Simulation summary

Compound & Space group & Case & Method & Remark & Result & experimental value \\
\hline
RuInO4(001) surface & #13 & 10.4 Å thick & DFT-PBEsol & not the ground state; doubtful & vacuum work function 5.54 eV & - \\
TiV2Mo(110) surface & #216 & 6.5 Å thick & HSEsol+SOC & - & DOS near E_F (about ±0.2 eV) 0.890 states/eV per atom & - \\
Hf3NbCN2 & #44 & neutral niobium vacancy (V_Nb), supercell size: 35 atoms & DFT-HSE06 & - & DOS near E_F (about ±0.4 eV) 0.365 states/eV per atom & - \\
cubic inverse perovskite Ca3GeO & - & hydrogen-for-oxygen substitution (H_O), on 1 of 7 sublattice sites & DFT-r2SCAN & - & cell parameter a 4.725 Å; ⟨d_NN⟩ (dopant site, 6-fold coordination) 2.441 Å; relative change in volume per atom 0.633 % & - \\
RbSb(010) surface & #14 & 7.2 Å thick & DFT-HSE06 & - & CBM depth below vacuum 2.52 eV & - \\
MnFeAs & F-43m & (110) surface, 9.6 Å film & DFT (LDA) & doubtful: it includes the strain energy of another functional's geometry & γ_surf 2.06 J/m2 & - \\
MgSnO2 & #25 & freestanding sheet, 2L & r2SCAN+rVV10 & - & energy of cleavage 0.41 J/m2 & - \\
LiSrBi & #62 & neutral bismuth vacancy (V_Bi), supercell size: 24 atoms & AM05 & doubtful: the moment doesn't fit the electron count, so bands are partly filled on this k-mesh & total spin magnetic moment of the cell 0.803 μB; maximum spin magnetic moment on a single atom 0.089 μB & - \\
Hf4VC5 & - & (001) slab, approximately 11 Å thick, {100} in cubic notation, with germanium replacing the outermost carbon & mBEEF & - & vacuum work function 4.39 eV & - \\
Au3Zn2Cu6 & #12 & - & DFT-HSE06 & - & DOS near E_F (about ±0.4 eV) 0.220 states/eV per atom; energy relative to the composition-weighted average of Au3Cu8 and Au3Zn8 in their C2/m forms -48.34 meV per atom & - \\
Sr4CaCdAl14 & I-42m & - & DFT-HSE06 & - & DOS near E_F (about ±0.4 eV) 0.277 states/eV per atom & - \\
Fe3C (iron carbide) & #167 & nitrogen-for-carbon substitution (N_C), on 1 of 8 sublattice sites & mTASK & - & DOS near E_F (about ±0.4 eV) 0.515 states/eV per atom; spin polarization near E_F -49.14 %; total spin magnetic moment of the cell 56.87 μB; maximum spin magnetic moment on a single atom 2.489 μB & - \\
Cu2ZnPbS4 & Pmn21 & - & DFT-PBEsol & - & volume 20.2 A^3/atom & - \\
TiSe2 (titanium diselenide) & #166 & freestanding sheet, 3L & HSE06+D3(BJ) & - & theoretical bandgap energy 0.00 eV & TiSe2 (normal phase, 2 trilayers, P-3m1): band gap = 0.05 eV (few layers, film, 2 layers, 300 K, ARPES lineshape fitting) \\
YNiGe2 & #63 & - & HSE03 & - & DOS near E_F (about ±0.2 eV) 0.333 states/eV per atom & - \\
Pt5Se6Te4 & #164 & niobium-for-platinum substitution (Nb_Pt) (next to 3 Se and 3 Te), on 1 of 20 sublattice sites & rVV10 & - & DOS near E_F (about ±0.4 eV) 0.408 states/eV per atom & - \\